Simulation summary

Calculations on cubic Li2CdSn (Fm-3m, #225) with GGA-PBEsol yield a K0 of 41 GPa.
With HSE06+D3, we obtain for monoclinic SO2 (P2_1, #4) a calculated minimum direct band gap of 4.945 eV.
Calculations on tetragonal Cu8Pb (I4/mmm, #139) (fixed Cu8Ge cell) with r2SCAN meta-GGA yield a DOS near EF (about ±0.2 eV) of 0.267 states/eV per atom.
With PBEsol+DMFT, we obtain for trigonal SrNb2Se6 (P-31m, #162) a maximum PM-phase persistent d-shell moment of 0.000 μ_B and a largest instantaneous d-shell magnetic moment of 1.635 μ_B.
With SevenNet-0 (machine-learned potential), we obtain for Cd2Gd (Fd-3m) an aggregate compressional wave velocity VP of 2.705 km s⁻¹, a polycrystalline transverse sound velocity of 1.284 km s⁻¹ and a Debye temperature ΘD from the average sound velocity of 147.5 K.
With r2SCAN meta-GGA, we obtain for monoclinic CaPbHgO2Cl2 (Cm, #8) a G_VRH of 17.93 GPa, a modulus of elasticity (Hill average) of 47.82 GPa, a Hill-averaged Poisson ratio of 0.334, an aggregate compressional wave velocity VP of 3.386 km s⁻¹ and a polycrystalline transverse sound velocity of 1.692 km s⁻¹.
Calculations on tetragonal Hf3Ti3Ni4Zn2 (I4mm, #107) (I4mm atomic arrangement with 44% mixed pairs) with r2SCAN meta-GGA yield a DOS near EF (about ±0.4 eV) of 1.032 states/eV per atom and an energy relative to the I4/mmm ordering with 100% unlike pairs of 1.175 meV per atom.
Calculations on Sr2CoH5 (I4mm) (on the lattice of Sr2IrH5) with PBE0 yield a calculated minimum direct band gap of 1.792 eV.
Calculations on Fe5Co2Ni (I4/mmm) (+1% biaxial strain in the (001) plane) with GGA-PBEsol yield a mean atomic volume of 11.1 A^3/atom.
With r2SCAN meta-GGA, we obtain for Li3AsO4 (P-43n) (+1.5% biaxial strain in the (001) plane) a lowest photon energy hν with α ≥ 10 μm⁻¹ of 5.611 eV, a reflectance at 589 nm of 7.147 %, a real part of the complex refractive index at 589 nm of 1.730, an extinction coefficient at 589 nm of 0.000, a real part of the complex refractive index at 193 nm of 2.097 and an extinction coefficient at 193 nm of 0.324.
Calculations on Ni3Te4 (R-3m) (at 15 GPa) with r2SCAN meta-GGA yield a DOS near EF (about ±0.2 eV) of 0.605 states/eV per atom.
Calculations on monoclinic NiGa2S4 (C2/m, #12) (-4.5% biaxial strain in (001), no Poisson relaxation) with rev-vdW-DF2 yield a magnetization M of 0.00 μB per atom.
Calculations on NbFeIrNi (Pmmm) (spins up-up-down) with MS0 yield a DOS near EF (about ±0.4 eV) of 0.545 states/eV per atom, a spin polarization ratio near the Fermi energy of -7.95 %, a maximum spin magnetic moment on a single atom of 1.668 μ_B and an energy relative to the FM-initialized state of 35.60 meV per Fe atom.
With r2SCAN meta-GGA, we obtain for cubic perovskite BaBiO3 (at p = 4 GPa) a reflectance at 589 nm of 0.376 %, a real part of the complex refractive index at 589 nm of 1.094, an extinction coefficient at 589 nm of 0.087, a real part of the complex refractive index at 193 nm of 2.313 and an extinction coefficient at 193 nm of 0.831.
With GGA-PBEsol, we obtain for stannite Cu2ZnGeSe4 (uniaxially strained by +2% along [110]) a mean atomic volume of 21.5 A^3/atom. Measurements on unstrained Cu2ZnGeSe4 (I-42m) find a volume of 21.73 Å³/atom (diffraction).
Calculations on WFe3Ni4 (I4/mmm) (at 8 GPa) with EAM (force field) yield a mean atomic volume of 11.1 A^3/atom.
Calculations on monoclinic Ti2Cr2C3 (C2/m, #12) with SevenNet-l3i5 (machine-learned potential) yield a mean atomic volume of 10.5 A^3/atom.
With r2SCAN meta-GGA, we obtain for CrSi (P213) (-4.5% uniaxial strain along [110], other dimensions held) an average nearest-neighbor distance of 2.258 Å, a shortest Cr–neighbor distance in the first coordination shell of 2.234 Å and a d_max from Cr to its first coordination shell of 2.806 Å.
With GGA-PBEsol, we obtain for hexagonal FeNi7 (P-6m2, #187) a DOS near EF (about ±0.2 eV) of 1.414 states/eV per atom, a spin polarization ratio near the Fermi energy of -76.20 %, a maximum spin magnetic moment on a single atom of 2.768 μ_B, an E_MAE (easy axis > 0) of 0.000 meV per atom, a K_MCA (> 0 for an easy axis) of -0.002 MJ/m³ and an orbital moment m_orb of the most strongly magnetic element of 0.050 μ_B.
Calculations on rhombohedral Hf2ZrCo9 (R-3m, #166) with PET-OMat-S (machine-learned potential) yield a mean atomic volume of 13.0 A^3/atom.
With PET-OMAD-S+D3(BJ) (machine-learned potential), we obtain for monoclinic Ti4SnS10 (C2/m, #12) a formation energy per atom of -1.27 eV per atom.
Calculations on monoclinic ordered Hf2Te2.5S0.5 (C2/m, #12) with r2SCAN meta-GGA yield a formation energy per atom of -1.02 eV per atom.
With r2SCAN meta-GGA, we obtain for rhombohedral BaAl2SnO6 (R-3, #148) (fixed BaAl2PbO6 cell) a direction-averaged hole mass mh (harmonic mean) of 2.005 mₑ.
Calculations on Y6WO12 (R-3) (+1% uniaxial strain along [0001]) with r2SCAN meta-GGA yield a calculated band gap Eg of 3.46 eV.